Calculated properties

Gd6Co6AsP16 (I-43m) | PBE+U | theoretical lowest unoccupied minus highest occupied band energy on the Brillouin-zone sampling grid (can exceed the band gap, 0 if smaller than 0.1 eV) 0.00 eV
NiSBr, 2D form | r2SCAN | WF 5.35 eV
PbSb4Te7 (P-3m1) | HSE03 (remark: doubtful: the step to a band edge, which was taken from another method's bands, may not hold here) | theoretical energy band gap 0.20 eV
pyrochlore Y₂Mn₂O₇, (001)-layered antiferromagnetic order | PBEsol | lattice parameter along the a axis 9.849 Å | density 5.557 g/cm³ | mean nearest-neighbour (NN) spacing 1.965 Å; vs experimental value: Y2Mn2O7 (Fd-3m): a = 9.91 Å (298 K, diffraction)